DFT results

Q: What does r²SCAN give for Al1 Cs2 O10 P3 (space group P2₁/c, #14)?
A: The mean Bader charge (Cs) is 0.92 e, the mean Bader charge (Al) is 2.63 e, the mean Bader charge (P) is 3.87 e and the mean Bader charge (O) is -1.61 e.

Q: What does r2SCAN shifted to the HSE06 gap give for AuCrGeS3 (space group Cmcm)?
A: The computed onset above band gap is 0.58 eV, the onset of direct absorption at 10 per μm is 1.56 eV, the direct absorption at 589 nm is 17 per μm and the efficiency of an ideal solar cell 0.5 μm thick by direct absorption is 15.1 %.

Task: estimate the r²SCAN result for Ca2Au7In (space group P-4m2).
Answer: quadrupole coupling size (In) 25.4 MHz and highest NQR line (In) 4.24 MHz

Q: What does r2SCAN+rVV10 give for Bi4 Br2 O9 Te2 (space group P4mm, #99)?
A: The electrons per atom (filled shells, Bi 6s) is 1.8, the band centre from the valence band top (filled shells, Bi 6s) is -8.27 eV, the electrons per atom (filled shells, Bi 6p) is 1.3, the band centre from the valence band top (filled shells, Bi 6p) is -3.68 eV, the electrons per atom (filled shells, Te 5s) is 1.4 and the band centre from the valence band top (filled shells, Te 5s) is -8.60 eV.

Q: What does r²SCAN give for F8 K2 Pb1 Sr1 (space group P2/m, #10)?
A: The electron mass (along a) is 1.0 m_e, the electron mass (normal to the ab plane) is 2.0 m_e and the electron mass (along b) is 2.2 m_e.

Q: What does r2SCAN+rVV10 give for ordered K₀.₅Na₂.₅Bi (space group P3m1, #156)?
A: The mean Bader charge (K) is 0.69 e, the mean Bader charge (Na) is 0.77 e and the mean Bader charge (Bi) is -2.26 e.

Q: What does r2SCAN+rVV10 give for Cl4 Cs2 Pb1 (space group I4/mmm, #139)?
A: The computed band gap is 2.88 eV.

Task: estimate the HSE result for Mo1 O6 Sc1 Sr2 (space group P2₁/c, #14).
Answer: sizes of the largest moments within atomic spheres (Mo) 0.51 μB

Q: What does r²SCAN give for RhSi4As4 (space group P1)?
A: The states at the Fermi level is 0.32 per eV per atom.

Task: estimate the r²SCAN result for Ti3MoPd2 (space group Cmmm).
Answer: bulk modulus 175 GPa

Q: What does r2SCAN+U shifted to the HSE06 gap give for Ba1 Fe2 O14 P4 (space group P-1, #2)?
A: The refractive index at 589 nm (at 36° from c) is 1.70, the refractive index at 589 nm (at 51° from b) is 1.72 and the refractive index at 589 nm (at 41° from a) is 1.74.

Task: estimate the r²SCAN result for Ba2 Be2 O6 Pu1 (space group R-3m, #166).
Answer: net moment 0.36 μB per atom

As measured, Ba3 S8 Ta2 (P2/m) has a volume of 25.06 Å³/atom (diffraction).
Q: What does r2SCAN+rVV10 give for Ba3 S8 Ta2 (space group R-3m, #166)?
A: The volume is 27.8 Å³ per atom.

Task: estimate the r2SCAN+rVV10 shifted to the HSE06 gap result for Cs1 Ni1 P1 S4 (space group I4/mcm, #140).
Answer: refractive index at long wavelengths 1.95, electronic permittivity 3.78, refractive index at 589 nm 2.01, birefringence at long wavelengths 0.317, birefringence at 589 nm 0.380 and Abbe number 18

Q: What does r²SCAN give for Cd4 Pd13 Pr6 (space group Im-3m, #229)?
A: The permittivity at 633 nm (ε1) is -0.90 and the permittivity at 633 nm (ε2) is 19.

Q: What does r²SCAN give for SrMgPd4Sb2 (space group R-3m)?
A: The reflectance (450 nm) is 38 %, the reflectance (550 nm) is 58 %, the reflectance (633 nm) is 54 % and the reflectance (650 nm) is 54 %.

Q: What does r²SCAN give for Cu2 Ni7 Y3 (space group R-3m, #166)?
A: The states at the Fermi level is 0.66 per eV per atom.

Task: estimate the r²SCAN result for C14 Laves phase UNi₂.
Answer: permittivity at 633 nm (ε1) -1.1 and permittivity at 633 nm (ε2) 34

Q: What does r2SCAN+rVV10 give for Rb2 S3 Zr1 (space group Cmcm, #63)?
A: The computed band gap is 2.04 eV.

Task: estimate the r²SCAN result for the 119Sn Mössbauer parameters of Al1 C2 Sn1 V4 (space group P-6m2, #187).
Answer: isomer shift against CaSnO3 or SnO2 (Sn) 1.87 mm/s, quadrupole splitting (Sn) 2.15 mm/s, field gradient Vzz (Sn) -26.0 ×10²¹ V/m² and field gradient's asymmetry (Sn) 0.00

Task: estimate the r²SCAN result for Cu3 Pd4 Sb1 (space group Pmma, #51).
Answer: mean Bader basin volume (Pd) 16.0 Å³, mean Bader basin volume (Cu) 11.5 Å³ and mean Bader basin volume (Sb) 16.3 Å³

Q: What does r2SCAN+SOC give for In1 O1 Rb1 Se1 (space group Pmc2₁, #26)?
A: The r2SCAN gap with the coupling is 1.92 eV.

Q: What does r²SCAN give for Lu7 Ni2 Te2 (space group Imm2, #44)?
A: The net moment is 0.04 μB per atom.

Q: What does r²SCAN give for Mg1 Na1 O7 P2 Rb1 (space group Cmc2₁, #36)?
A: The field gradient Vzz (Rb) is 6.23 ×10²¹ V/m², the field gradient's asymmetry (Rb) is 0.65, the quadrupole coupling size (Rb) is 20.1 MHz, the highest NQR line (Rb) is 10.7 MHz, the field gradient Vzz (Na) is -0.89 ×10²¹ V/m² and the field gradient's asymmetry (Na) is 0.55.